Simulation summary

L12 AgPt<sub>3</sub> in Pm-3m, no. 221, +0.75% uniaxial strain along [111]
functional: PET-MAD-S 1.6 (machine-learned potential)
atomic volume: 15.7 A^3/atom
measured: unstrained AgPt3 (Pm-3m): volume = 14.83 Å³/atom (diffraction)

Ni<sub>5</sub>Co in C2/m, no. 12, +2% biaxial strain in the (001) plane
functional: PET-OMat-S (machine-learned potential)
atomic volume: 11.1 A^3/atom

SiHBr<sub>3</sub> in P6<sub>3</sub>, no. 173, at 2 GPa
functional: PET-OMat-S+D3(BJ) (machine-learned potential)
atomic volume: 24.9 A^3/atom

TaIn<sub>2</sub>PO<sub>8</sub> in Cmmm, no. 65, at 6 GPa
functional: r²SCAN
atomic volume: 10.8 A^3/atom

CsCl-type InPd, -1.5% biaxial strain in the (111) plane
functional: PBEsol
atomic volume: 16.8 A^3/atom

vanadium monoxide in R-3m, no. 166, started as R-3m
functional: r²SCAN
atomic volume: 8.7 A^3/atom
measured: VO (Fm-3m): volume = 8.74 Å³/atom (diffraction)

CoHfGe<sub>2</sub> in P4/nmm, no. 129
functional: SevenNet-0 (machine-learned potential)
atomic volume: 15.7 A^3/atom

Ni<sub>2</sub>Y<sub>7</sub>TeSe in Imm2, no. 44, +0.5% uniaxial strain along [001]
functional: PBEsol
atomic volume: 24.5 A^3/atom

NbPbS<sub>3</sub> in Pm-3m, no. 221
functional: r²SCAN
atomic volume: 22.5 A^3/atom

CoNi8CuSn2 in P3m1
functional: HSE06
remark: doubtful: the cell isn't fully relaxed
atomic volume: 12.7 A^3/atom

Nb<sub>3</sub>ZrC<sub>2</sub>P<sub>2</sub> in P3m1, no. 156
functional: r²SCAN
atomic volume: 14.1 A^3/atom

Ni<sub>4</sub>AlCo<sub>3</sub> in P2/m, no. 10
functional: PET-OMat-S (machine-learned potential)
atomic volume: 11.1 A^3/atom